[GFN1-xTB (tight binding)] wurtzite GeC (P63mc), at 1.5 GPa: computed VBM–CBM gap = 3.09 eV
[DFT (PBE)] pyrite-type PdSb₂: computed VBM–CBM gap = 0.00 eV [experimental value: band gap = 0 eV (a metal, no gap)]
[GW (G0W0 from PBE)] ZnBeS₂ (P3m1, No. 156), (0001) in-plane biaxial strain of +3%: computed VBM–CBM gap = 4.56 eV
[GW (G0W0 from PBE)] AlInP₂ (P3m1, No. 156), (0001) in-plane biaxial strain of -1.6%: computed VBM–CBM gap = 1.96 eV [experimental value: In0.5Al0.5P (zincblende random alloy, F-43m): smallest direct gap = 2.6 eV (film, low-temperature optical absorption)]
[optB88-vdW] InBN₂ (P4̄m2, No. 115): computed VBM–CBM gap = 0.68 eV
[GW (G0W0 from LDA)] InP, -2.25% [001] uniaxial strain: computed VBM–CBM gap = 1.19 eV [experimental value: unstrained InP (sphalerite, F-43m): band gap = 1.3 eV]
[HSE06@PBE] wurtzite BP (P63mc): computed VBM–CBM gap = 1.67 eV [experimental value: BP (adamantine, F-43m): band gap = 2.0 eV (300 K)]
[r2SCAN meta-GGA] CuRuNb₂ (I4/mmm, No. 139): computed VBM–CBM gap = 0.00 eV